Computed values

## Ni₈O₇ (P3̄m1, #164)
DFT (r2SCAN) results
atomic volume: 9.2 Å3/atom

## Cd2Ti4N3 (R-3m)
DFT (r2SCAN) results
modulus of rigidity: 101 GPa
Young's modulus (Y): 250 GPa

## H₆Mg₂Rh (Fm3̄m, #225)
DFT (r2SCAN) results
calculated energy gap: 0.00 eV

## (121) orthorhombic perovskite strontium stannate surface (Pnma, #62)
DFT (r2SCAN) results
surface energy γ: 1.40 J/m^2

## Cs3NbSe4 (Pnma)
hybrid DFT (HSE06) results
magnetization M: 0.00 Bohr magnetons per atom

## CuNbORb₂Te₃ (P2₁/c, #14)
DFT (r2SCAN) results
E_f: -1.17 eV/atom

## A15 GeMo₃
DFT (r2SCAN) results
E_f: -0.16 eV/atom
observed: formation enthalpy -21 kJ/mol

## KN₆Nb₂Ti₃ (P3̄m1, #164)
DFT (r2SCAN) results
E_f: -1.45 eV/atom

## CaYGaGeO6 (P21), (010) surface
r2SCAN+rVV10 results
surface energy γ: 1.72 J/m^2

## Bi₃C₂Hf₄Tl (P3̄m1, #164)
DFT (r2SCAN) results
incompressibility: 49 GPa

## B₂GaMoW (Pmmn, #59), neutral Ga vacancy (V_{Ga}), at the Ga-rich extreme
DFT (r2SCAN) results
defect formation energy: 0.00 eV

## MgO₇Sn₃ (P1̄, #2)
hybrid DFT (HSE06) results
atomic volume: 11.8 Å3/atom

## silicon carbide (SiC) (Pbca, #61)
a calculation of effective masses (r2SCAN on HSE06's structure, without spin-orbit coupling) results
electron effective mass for density of states calculations: 0.68 mₑ
valence-band DOS effective mass: 0.96 mₑ
⟨m_h*⟩: 0.88 mₑ
minimum CB to CB+1 separation ΔE_min around the CBM: 0.13 eV
effective electron mass m_n* in the direction of lowest mass: 0.35 mₑ
electron effective mass in the heaviest direction: 0.64 mₑ
observed: SiC (phase not stated): hole mass 1 m_e, electron mass 0.6 m_e

## Li3Mg2NbO6 (Fddd)
hybrid DFT (HSE06) results
magnetization M: 0.00 Bohr magnetons per atom

## Zn2Be2Se3S (Pmn21), carriers: holes
hybrid DFT (HSE06) results
minimum effective mass of holes over all directions at the HSE06 level: 0.28 mₑ
largest eigenvalue of the HSE06 hole effective mass tensor: 1.34 mₑ
assured m*_DOS,h (HSE06): 0.69 mₑ
valence-band N_v*K* at the HSE06 level: 1.3
assured valence-band Fermi surface complexity factor N_v*K* from HSE06: 1.3
minimum vertical separation between the two highest valence bands near the VBM (HSE06): 0.18 eV

## BiSbO3 (Pnma)
r2SCAN+D4 results
density: 7.26 g/cm^3

## CdGaSbTe (R3m, #160)
the study of doping limits (r2SCAN+rVV10, against HSE06's band edges) results
n-type Fermi-level limit below E_C: -0.37 eV
p-type Fermi level limit above E_v: -0.05 eV
larger of the doping-limit offsets E_C − E_lim(n) and E_lim(p) − E_V: -0.05 eV

## HoGaO3 (P63cm)
DFT (r2SCAN) results
E_f: -3.04 eV/atom

## Co2P2O7 (P21/c)
r2SCAN+U results
incompressibility: 120 GPa

## Sc3Ge6SbTe12 (P-1)
r2SCAN+rVV10 results
density: 5.80 g/cm^3
decomposition energy (negative if stable): 53 meV/atom
cohesive energy: 3.67 eV/atom

## wurtzite magnesium telluride
DFT (r2SCAN) results
atomic volume: 33.8 Å3/atom
observed: volume 33.00 Å³/atom (diffraction)

## (101̄3) CeNi₃ surface (P6₃/mmc, #194), non-spin-polarized
r2SCAN+rVV10 results
WF: 3.58 eV

## Fe₂Pd (Fd3̄m, #227)
DFT (r2SCAN) results
atomic volume: 13.0 Å3/atom

## (130) B₃BeW₃ surface (Cmcm, #63)
DFT (r2SCAN) results
WF: 4.86 eV

## KSb (P2₁/c, #14)
r2SCAN+rVV10 results
density: 3.56 g/cm^3
decomposition energy (negative if stable): -42 meV/atom
cohesive energy: 2.42 eV/atom
observed: density 3.52 g/cm³ (X-ray)

## BiNaNiO₆W (P2₁, #4)
r2SCANh results
atomic volume: 11.7 Å3/atom

## FeIr₄ (I4/m, #87)
DFT (r2SCAN) results
atomic volume: 13.9 Å3/atom

## O₅PSb (P4/n, #85)
DFT (r2SCAN) results
r2SCAN electronic dielectric constant: 3.40

## (101̄0) MoSb₂Y₆ surface (P6̄2m, #189)
DFT (r2SCAN) results
surface energy γ: 0.89 J/m^2

## Ag2Al2Se3S (C2)
hybrid DFT (HSE06) results
atomic volume: 23.9 Å3/atom

## YHfRe3Os (P63mc)
DFT (r2SCAN) results
density: 15.96 g/cm^3
decomposition energy (negative if stable): 50 meV/atom
cohesive energy: 7.21 eV/atom
electronic density of states at the Fermi level N(E_F): 0.76 per eV per atom

## O₁₈Si₅Sr₆Ti (C2, #5)
hybrid DFT (HSE06) results
calculated energy gap: 6.13 eV